Simulation summary

PET-OMat-S (machine-learned potential) gives TiPtSi₂ in No. 47 (remark: doubtful: it relaxed to a cell whose proportions differ from the given one's by over 8%) an average volume per atom of 14.3 Å^3/atom.

GGA-PBE gives In₆SiS in No. 187 an average volume per atom of 30.8 Å^3/atom.

Experimentally, unstrained Ni3S2 (R32) has a volume of 13.50 Å³/atom (diffraction). DFT-LDA gives trinickel disulphide in No. 155 (+3.6% isotropic strain within the (11-20) plane) an average volume per atom of 12.9 Å^3/atom.

GGA-PBEsol predicts that Li₂H in No. 164 has an average volume per atom of 11.5 Å^3/atom.

PBE+D4 predicts that AlB₃N₄ in No. 44 has an average volume per atom of 9.7 Å^3/atom.

PBE+D3(BJ) gives ordered Hf₀.₇₅Zr₀.₂₅Se₂ in No. 10 (+0.75% isotropic strain within the (100) plane) an average volume per atom of 24.6 Å^3/atom.

CHGNet 0.3.0 (machine-learned potential) predicts that ordered Zr₀.₂₅Ti₀.₇₅N in No. 65 (uniaxial strain ε = +1% along [100]) has an average volume per atom of 10.4 Å^3/atom.

optB88-vdW predicts that Ta2NbN3 in P-6 has an average volume per atom of 11.6 Å^3/atom.

When unstrained Cu2ZnSnSe4 (I-42m) is measured, the volume is 22.93 Å³/atom (diffraction). GGA-PBE predicts that Cu2ZnSnSe4 in I-42m (-2.4% biaxial strain in the (110) plane) has an average volume per atom of 23.3 Å^3/atom.

GGA-PBEsol predicts that TiNb₄VN₆ in No. 25 (12 GPa) has an average volume per atom of 9.7 Å^3/atom.

PET-OMAD-S (machine-learned potential) predicts that HfRuSi₄ in No. 38 (4 GPa) has an average volume per atom of 14.0 Å^3/atom.

In experiments on unstrained Ta3AlC2 (P63/mmc), the volume is 13.18 Å³/atom (293 K, diffraction). GGA-PBE predicts that Ta₃AlC₂ MAX phase (+2% isotropic strain within the (0001) plane) has an average volume per atom of 13.7 Å^3/atom.

PET-OMAD-S+D3(BJ) (machine-learned potential) gives BiSbSeTe2 in P21/m an average volume per atom of 28.9 Å^3/atom.

GGA-PBEsol gives Al₆PAs₂Sb₃ in No. 156 an average volume per atom of 25.6 Å^3/atom.

GGA-PBE predicts that Ca₂ZrTiO₆ in No. 87 has an average volume per atom of 12.4 Å^3/atom.

r2SCAN meta-GGA predicts that In₂GaPAs₂ in No. 156 (uniaxial strain ε = +3% along [0001]) has an average volume per atom of 26.1 Å^3/atom.